| compound | symmetry | system | theory | volume [Å³ per atom] | experiment |
|---|---|---|---|---|---|
| orthorhombic InSbSe₃ | Cmc2₁ | - | HSE06+D3(BJ) | 25.2 | - |
| MgZnO2 | R3m | - | r2SCAN | 11.8 | - |
| SnSb2Te4 | R-3m | - | r2SCAN+rVV10 | 32.5 | volume 31.94 Å³/atom (diffraction) |
| AuAg3 | Fmmm | - | r2SCAN | 17.3 | - |
| δ-Pd₂Al₃ | - | under 3 GPa | PET-OMAD-S (machine-learned potential) | 15.4 | - |
| trigonal CsK₂ScP₂O₈ | P3̄m1 | - | r2SCAN | 14.8 | volume 14.72 Å³/atom (293 K, diffraction) |
| LiK2BiF6 | R-3 | - | HSE06 | 15.9 | - |
| monoclinic Mg₂CuAgAl₂ | C2/m | - | optB86b-vdW | 16.9 | - |
| monoclinic MoSSe | Cm | - | BEEF-vdW | 20.9 | - |
| cubic Ag₃SeO₄F | P4̄3m | - | r2SCAN | 14.7 | - |
| trigonal WSSe | P3m1 | - | rVV10 | 19.9 | - |
| tetragonal ordered Cd₀.₇₅Zn₀.₂₅Te | P4̄m2 | - | r2SCAN | 33.5 | - |
| tetragonal LuScZnIn | I4/mmm | biaxial ε∥ = +3%, (110) plane | PET-MAD-S 1.6 (machine-learned potential) | 22.2 | - |
| rhombohedral RuPt₂Al₄ | R3̄m | uniaxial strain ε = -2% along [0001] | PBEsol | 14.9 | - |
| orthorhombic HfO₂ | Pmn2₁ | - | AM05 | 10.9 | HfO2 (P21/c): volume 11.53 Å³/atom (diffraction) |
| MgGe2 | R-3m | - | MS1 | 20.8 | - |